DFT results

## Fe2CoGa (F-43m)
OFR2 results
unit cell dimension a: 5.658 Å

## defect stannite HgIn₂Te₄
r2SCAN+D4 results
εs: 14.4
experimental value: static permittivity = 9.64 (defect stannite, single crystal, along c, 300 K, infrared reflectivity)

## Ti₂AlC MAX phase
LAK results
longitudinal elastic wave velocity: 8.92 km/s
transverse speed of sound: 5.64 km/s
ΘD: 765 K
experimental value: longitudinal speed of sound = 8.53 km/s (by ultrasonic pulse echo, on a polycrystal), transverse speed of sound = 5.3 km/s (by ultrasonic pulse echo, on a polycrystal), Debye temperature = 746 K (211 MAX phase, calorimetric)

## CdI2-type TiTe₂
revTPSS results
formation energy: -0.75 eV/atom
experimental value: formation enthalpy = -0.736 eV/atom

## Heusler Ni₂VSn (Fm3̄m)
r2SCAN+rVV10 results
spin moment per V atom: 1.53 μB

## antifluorite Mg₂Si
r2SCAN+D4 results
formation energy: -0.22 eV/atom
experimental value: formation enthalpy = -67 kJ/mol

## VCo3 (P63/mmc)
r2SCAN0 results
magnetic moment: 0.51 Bohr magnetons per atom

## diaspore (AlO(OH)) (Pnma)
optB88-vdW results
incompressibility: 152 GPa
experimental value: bulk modulus = 145.3 GPa (ultrasonics by Haussühl)